Calculated properties

Q: What does revPBE give for HfSc3N4 in Pm-3m (-1.5% uniaxial strain along [001])?
A: The atomic volume is 12 Å³ per atom.

Q: What does SevenNet-0 (machine-learned potential) give for orthorhombic SnGe2O6 in C222 (remark: without LO-TO splitting)?
A: The top zone-centre optical mode is 964 cm-1.

As measured, InN (P63mc) has a volume of 15.39 Å³/atom (diffraction).
Task: estimate the PET-OMat-S+D3(BJ) (machine-learned potential) result for cubic indium(III) nitride.
Answer: atomic volume 16 Å³ per atom

Task: estimate the PET-MAD-S 1.6 (machine-learned potential) result for CsScBr2Cl in P4/mmm (+2.25% biaxial strain in the (110) plane).
Answer: E(ε) − E(0) 5.172 meV per atom and mean in-plane stress (negative in compression) 1.184 GPa

Task: estimate the DFT (PBEsol) result for rhombohedral magnesium germanium nitride in R-3m.
Answer: Debye temperature derived from elastic moduli 819.9 K

Task: estimate the DFT (PBEsol) result for monoclinic Sn5Se4Te in C2/m (P = 0.5 GPa).
Answer: atomic volume 27 Å³ per atom

In the lab, ZnSe (F-43m) shows a volume of 22.76 Å³/atom (diffraction).
Q: What does PBE+D3(BJ) give for zinc-blende ZnSe?
A: The atomic volume is 23 Å³ per atom.

Q: What does DFT (PBE) give for orthorhombic Hf3TiO8 in Cmmm?
A: The theoretical minimum direct band gap is 1.814 eV.

Task: estimate the SevenNet-0+D3(BJ) (machine-learned potential) result for In4S3Se3 in P2/m (+3% biaxial strain in the (001) plane, other dimensions held).
Answer: E(ε) − E(0) 15.32 meV per atom and mean in-plane stress (negative in compression) 3.198 GPa

Task: estimate the DFT (PBE) result for 10H-ZnS in P63mc (+4.5% uniaxial strain along [0001]).
Answer: E(ε) − E(0) 14.09 meV per atom and stress along the uniaxial loading direction (positive for tension) 4.974 GPa

Task: estimate the DFT (r2SCAN) result for rhombohedral SiSn in R-3m.
Answer: density of states within about 0.2 eV of the Fermi energy 0.199 states/eV per atom

When BaSnO3 (perovskite, Pm-3m) is measured, the band gap is 3.1 eV.
Q: What does DFT (PBE) give for orthorhombic barium tin oxide in Imma (Pnma starting geometry)?
A: The theoretical band gap is 0.9 eV.

Q: What does DFT (PBEsol) give for rhombohedral PdAu in R-3m (under biaxial strain of +3.6% in the (10-10) plane, other dimensions fixed) (remark: doubtful)?
A: The density of states within about 0.2 eV of the Fermi energy is 0.677 states/eV per atom.

Q: What does SCAN give for orthorhombic Ta2ZnSi in Pmmm (with the lattice vectors of Ta2ZnGe)?
A: The density of states within about 0.2 eV of the Fermi energy is 0.423 states/eV per atom.

Q: What does PET-MAD-S 1.6 (machine-learned potential) give for monoclinic Al3B5As8 in Cm?
A: The GH is 57.58 GPa, the Young's modulus (Voigt–Reuss–Hill average) is 142.0 GPa, the Hill-averaged Poisson ratio is 0.233, the Vickers hardness predicted by an empirical model is 8.694 GPa, the polycrystalline longitudinal elastic wave velocity vl is 6.138 km/s and the S-wave velocity of the polycrystalline material is 3.622 km/s.

Q: What does DFT (PBE) give for orthorhombic CaMgF4 in Pmn21 (with the lattice vectors of SrMgF4)?
A: The mean nearest-neighbour distance is 2.114 Å and the mean Ca-site bond distance (CN = 9) is 2.482 Å.